Calculated properties

PET-OMat-S (machine-learned potential) gives GaNi2Mg [P4/mmm] an elastic constant C44 of 86.25 GPa, a Poisson's ratio (Hill average) of 0.337, a longitudinal speed of sound in a polycrystal of 5.190 km/s, a transverse speed of sound in a polycrystal of 2.572 km/s and an elastic Debye temperature of 366.2 K.
SevenNet-0 (machine-learned potential) predicts that LaAuZn2Ga [F222] has a highest zone-centre vibration of the computed cell of 197.3 cm⁻¹.
PBEsol predicts that rock-salt scandium(III) nitride (uniaxial [111] strain of +4.5%) has a calculated band gap of 0.00 eV. As measured, unstrained ScN (Fm-3m) has a band gap of 0.9 eV.
r2SCAN predicts that Zn8S6TeSe [Pm] has a calculated smallest direct gap of 2.291 eV.
HSE06 predicts that Ru2LaB2 [I4/mmm] (remark: doubtful: the cell is unstable against strain in DFT) has a bulk modulus of 131 GPa.
PBEsol predicts that GaNaTe2 [I-42d] has a highest zone-centre vibration of the computed cell of 212.9 cm⁻¹.
PET-OMat-S (machine-learned potential) predicts that Sn3CdSe4 [P4/mmm] (remark: without LO-TO splitting) has a top optical phonon of 140 cm-1.
HSE06 gives ZnNiBaF6 [P312] a volume of 15.5 Å³/atom.
r2SCAN predicts that HfNbZnIn [P4mm] has an energy of formation of -0.14 eV/atom.
PET-OMat-S (machine-learned potential) predicts that CoAs2 [P21/c] has a volume of 15.7 Å³/atom. When it is measured, the volume is 15.42 Å³/atom (diffraction).
r2SCAN+rVV10 gives Ni2HfSi2 [I4/mmm] a density of states within about 0.2 eV of the Fermi level of 0.488 states/eV per atom.
N12 gives Al4ScY [F-43m] a lowest optical phonon at the zone centre (negative if imaginary) of 190.7 cm⁻¹.